C6H5BrN2 in P-1 by rVV10 -> volume 12.1 Å³/atom
monoclinic LuInCu2Te4 in P2/m by GGA-PBEsol -> volume 26.3 Å³/atom
Rh6CuNiAl4 in I4/mmm by GGA-PBEsol -> volume 12.9 Å³/atom
ScSbSe3 in P21/m, +1.6% biaxial strain in the (001) plane by SevenNet-l3i5+D3(BJ) (machine-learned potential) -> volume 26.0 Å³/atom
orthorhombic Fe2NiPtGe8 in Immm by SevenNet-l3i5 (machine-learned potential) -> volume 18.2 Å³/atom
tetragonal CoCu4 in P4_2/m by EAM (force field) -> volume 11.7 Å³/atom
monoclinic Cs2H2Te in C2/c, +2% biaxial strain in the (010) plane by MS-PBEl -> volume 39.1 Å³/atom
rhombohedral Hf6GaN in R-3 by MACE-MPA-0 (machine-learned potential) -> volume 18.8 Å³/atom
Ba2CdS3 in P-3m1 by r²SCAN -> volume 28.2 Å³/atom; vs experiment: Ba2CdS3 (Pnma): volume 27.77 Å³/atom (diffraction)
Ba2Au2Zn in C2/m by HSE06 -> volume 31.2 Å³/atom
L11 PtCu in R-3m, -0.8% biaxial strain in the (10-10) plane by PET-OMAD-S (machine-learned potential) -> volume 13.3 Å³/atom
tetragonal ordered Hf0.8Zr0.2Co in P4/mmm by GGA-PBEsol -> volume 15.1 Å³/atom
In2Te3 in P3m1 by r²SCAN+rVV10 -> volume 36.7 Å³/atom; vs experiment: In2Te3 (F-43m): volume 35.18 Å³/atom (diffraction)
orthorhombic TiCu3 in Pmmn by BEEF-vdW -> volume 13.3 Å³/atom
rhombohedral ordered Ga0.6Al0.4P0.8As0.2 in R3m, +1% biaxial strain in the (0001) plane by HSE06 -> volume 21.2 Å³/atom
monoclinic Ba2GeSe4 in P2_1/m by r²SCAN -> volume 31.5 Å³/atom; vs experiment: volume 30.72 Å³/atom (diffraction)
Rh2CoAgAl4 in R-3m by HSE06 -> volume 13.5 Å³/atom
tetragonal GeI4 in I-42m by PBEsol+D3(BJ) -> volume 37.3 Å³/atom; vs experiment: GeI4 (Pa-3): volume 42.02 Å³/atom (diffraction)
monoclinic In5GaN3As3 in Cm by r²SCAN -> volume 20.4 Å³/atom
Fe4IrAl5 in P4/mmm by SevenNet-l3i5 (machine-learned potential) -> volume 12.1 Å³/atom
tetragonal Ti4Ag3Au5 in I4mm by r²SCAN -> volume 17.3 Å³/atom
rhombohedral Tl3AsSe3 in R3m, +1.5% uniaxial strain along [1-100] by PET-OMAD-S (machine-learned potential) -> volume 27.9 Å³/atom; vs experiment: unstrained Tl3AsSe3 (R3m): volume 28.50 Å³/atom (diffraction)
TiO2 in P63/mmc by LDA -> volume 23.6 Å³/atom; vs experiment: TiO2 (P42/mnm): volume 10.39 Å³/atom (diffraction)
trigonal Nb2Mo2CN3 in P3m1, at 6 GPa by PET-OMAD-S (machine-learned potential) -> volume 10.2 Å³/atom
triclinic Ag2CuPO4 in P1, -1.6% uniaxial strain along [001] by r²SCAN -> volume 12.6 Å³/atom
cubic CeLi2In in Fm-3m by GGA-PBEsol -> volume 20.5 Å³/atom
Ta2WCo5 in Pmmm, at 12 GPa by EAM (force field) (remark: doubtful: it relaxed to a cell whose proportions differ from the given one's by over 8%) -> volume 12.4 Å³/atom
C2H5N3S3 in Cc by HSE06+D3 -> volume 12.3 Å³/atom
trigonal InB7P6As2 in P3m1, -0.8% biaxial strain in the (0001) plane by rev-vdW-DF2 -> volume 13.6 Å³/atom
TiZrPtS6 in P3m1, at 2 GPa by r²SCAN+D3(BJ) -> volume 19.2 Å³/atom
monoclinic Ti6AlGa2N3 in C2/c by r²SCAN -> volume 13.0 Å³/atom
monoclinic SrMg5Se6 in C2/m by r²SCAN -> volume 22.2 Å³/atom